Simulation summary

With revPBE, we obtain for trigonal Se in P3221 (remark: it relaxed far from the starting structure) an a of 6.640 angstrom and a c of 4.993 angstrom. In the lab, it shows a = 4.364, c = 4.959 Å (hexagonal, 299 K, X-ray diffraction).
Calculations on double perovskite CaO6Sr2W in P21/c with HSE06+D3 yield a computed band gap of 4.75 eV. Experiment gives it a band gap of 3.6 eV (powder, diffuse reflectance).
Calculations on CuLa3O2S3 in Pnma with PBE yield a ΔE_f of -2.41 eV per atom.
Calculations on Tl3VS4 (thallium vanadium sulfide) in I-43m with r2SCAN0 yield a computed band gap of 3.80 eV. In the lab, it shows a band gap of 1.8 eV.
Calculations on Ti3GeC2 in P63/mmc with PBE+D3 (remark: the same as without the splitting, since it is a metal in PBE+D3) yield a highest Γ phonon frequency (with NAC) of 683 cm-1.
Calculations on rock-salt rubidium iodide with LDA yield a shear modulus (isotropic average) of 6.27 GPa, an orientation-averaged Young's modulus of 16.5 GPa, a polycrystalline Poisson's ratio ν of 0.313, an elastic constant C11 of 37.7 GPa, an elastic constant C12 of 3.2 GPa and an elastic constant C13 of 3.2 GPa. Measurements on RbI (Fm-3m) find a shear modulus of 5.02 GPa (rock salt, 300 K, Hill average of measured single-crystal constants, ultrasonic pulse), a Young's modulus of 13.04 GPa (NaCl structure, polycrystal, 298 K, Voigt-Reuss-Hill average of single-crystal constants, from single-crystal elastic constants), a Poisson's ratio of 0.303 (isotropic average of measured elastic constants), a C11 of 25.8 GPa (on a single crystal) and a C12 of 3.7 GPa (295 K).
With PBEsol, we obtain for Fe3C-type Pd3Si an a of 5.714 angstrom, a cell parameter along the b axis of 7.542 angstrom and a c of 5.270 angstrom. In experiments on it, a = 5.735, b = 7.555, c = 5.26 Å (diffraction, on the paper's own axes).
Calculations on Zn2Te3O8 in C2/c with HSE06 yield an electronic dielectric constant of 3.71.
Calculations on PdZr in Cmcm with HSE06 yield an atomic volume of 18.9 Å³/atom.
Calculations on rock-salt ytterbium monosulfide in Fm-3m with PBEsol yield an atomic volume of 20.3 Å³/atom. In the lab, it shows a volume of 22.87 Å³/atom (diffraction).
Calculations on Na2MoO4 (sodium molybdate) in Fd-3m with PET-MAD (a learned potential that was trained on r2SCAN), at its own relaxed structure and not DFT's yield a ΔE_f of -2.23 eV per atom. Measurements on Na2MoO4 (Fd-3m) find a formation enthalpy of -368 kcal/mol (298 K).
Calculations on LuNiSi3 in Cmmm with revPBE yield a P-wave velocity of 5.88 km/s, a transverse sound velocity v_t of 3.50 km/s and a Debye temperature θ_D of 455 K.
With QSGW, we obtain for Ge2Na2Se6Zn in I4/mcm (on the r2SCAN+rVV10 structure) a computed band gap of 3.33 eV. Measurements on Ge2Na2Se6Zn (tetragonal) find a band gap of 2.36 eV.
Calculations on B4C (boron carbide) in Cm with r2SCAN+D3 yield a computed band gap of 3.21 eV. Experiment gives B4C (icosahedral, R-3m) a band gap of 2.0 eV.
With r2SCAN0, we obtain for BIn2O12P3 in P63/m a computed direct band gap of 7.45 eV.
With r2SCAN+D3, we obtain for AsCeRh in Pnma a computed band gap of 0.11 eV.